Computed values

* rhombohedral CsGeCl3 [R3m, #160]: DFT-HSE06 formation energy per atom -1.42 eV per atom
* wurtzite CdSe: optB88-vdW a 4.363 Å, unit-cell edge length c 7.136 Å; vs observed: a = 4.3, c = 7.02 Å (hexagonal, single crystal)
* Lu5Sn3 [P63/mcm]: DFT-PBEsol volume per atom 25.4 Å3/atom
* hexagonal Ce2O3: r²SCAN0 (remark: in its own antiferromagnetic order) total magnetic moment per atom 0.00 μB per atom
* CrF3 [R-3c]: DFT-r2SCAN volume per atom 11.7 Å3/atom
* GdAgGe [P-62m, #189]: BLYP longitudinal sound velocity 3.74 km s⁻¹, vT 2.13 km s⁻¹, Debye temperature 248 K
* α-B6O: vdW-DF-cx a 5.390 Å, unit-cell edge length c 12.306 Å; vs observed: a = 5.386, c = 12.319 Å (diffraction)
* LiV3O8 [P21/m, #11]: rev-vdW-DF2 (remark: without LO-TO splitting) maximum zone-center phonon frequency (no LO-TO splitting) 1028 cm⁻¹